First-principles data

Compound	Symmetry	System	Method	Remark	Result	experimental value
AgCl6CsInK	P4/nmm, tetragonal	-	DFT (PBEsol)	-	average volume per atom 27.4 Å3/atom	-
TiW	R3, rhombohedral	-	DFT (PBEsol)	-	formation energy from the elements 0.05 eV/atom	-
GaInN2	Cm, monoclinic	-	DFT (PBE)	-	average volume per atom 14.0 Å3/atom	-
C2SiV	P3m1, trigonal	-	PW91	-	formation energy from the elements -0.03 eV/atom	-
CrMoO12Re2	P4mm, tetragonal	-	DFT (PBEsol)	-	electronic density of states near the Fermi level (within about 0.4 eV) 0.232 states/eV per atom	-
R8 Si	-	uniaxial strain ε = -1% along [0001]	PET-OMAD-S (machine-learned potential)	-	lowest optical phonon frequency at Γ (imaginary shown as negative) 61.08 cm^-1	-
CuPbS2	P4/mmm, tetragonal	-	DFT (PBEsol)	-	calculated band gap 0.00 eV	-
B1 AgBr	-	-	r2SCAN+D3(BJ)	without LO-TO splitting	highest-frequency Γ mode without LO–TO splitting 92 cm^-1	highest zone-centre phonon 85 cm⁻¹ (25 K, far-infrared reflection)
GePb3Sn4	Pm, monoclinic	-	DFT (PBE)	-	ρ 6.454 g/cc; mean nearest-neighbor separation 2.848 angstrom; unit-cell edge length a 8.203 angstrom; lattice constant b 4.702 angstrom; cell parameter along the c axis 8.267 angstrom; cell angle beta (conventional cell) 109.4 deg	-
LiMnO2	R3m	-	r2SCAN+rVV10	not the ground state	calculated band gap 0.00 eV	-
Ga4N3P	P-43m, cubic	using the Al4N3P cell parameters	PET-OMAD-S (machine-learned potential)	-	polycrystalline shear modulus in the Voigt-Reuss-Hill approximation 77.51 GPa; VRH-averaged elastic modulus E 203.3 GPa; elastic constant C11 247.8 GPa; elastic constant C12 146.1 GPa; elastic constant C44 102.8 GPa; isotropic Poisson ratio (VRH) 0.312	-
PrVO3	Pm-3m	-	PBEsol+U	doubtful: the cell isn't fully relaxed	magnetic moment per atom 0.53 μB per atom	-
CrHfN3W	P3m1, trigonal	-	DFT (PBE)	not the ground state; doubtful: the run may have ended in a false, metastable or unconverged electronic or spin state	electronic density of states near the Fermi level (within about 0.4 eV) 0.785 states/eV per atom; maximum site-projected spin moment 0.063 μB	-
AlBaHSi	P3m1, trigonal	(0001) plane strained biaxially by +1%	LDA (VWN)	-	conduction-band effective mass 0.27 m0	-
Hf2N6Ti3V	Cm, monoclinic	-	DFT (PBE)	-	electronic density of states near the Fermi level (within about 0.4 eV) 0.403 states/eV per atom	-
CsCdI2Br	Pmmm	-	HSE06@PBE	-	calculated minimum vertical band gap 2.258 eV	-